Computed values

GaN3ScY (space group P3m1, No. 156) was studied in PBEsol, where its elastic Debye temperature equals 548.4 K. Within r2SCAN, cadmium telluride (CdTe) (1.5 GPa) is found to have a lattice constant a of 6.484 Å, a density of 5.848 g/cm³, a mean distance to the nearest neighbour of 2.808 Å, a shortest distance from Te to its first shell of neighbours of 2.808 Å, a longest distance from Te to its first shell of neighbours of 2.808 Å and a change in volume of -3.352 %. Measurements on CdTe (F-43m) at ambient pressure find a = 6.481 Å and a density of 5.9 g/cm³ (298 K).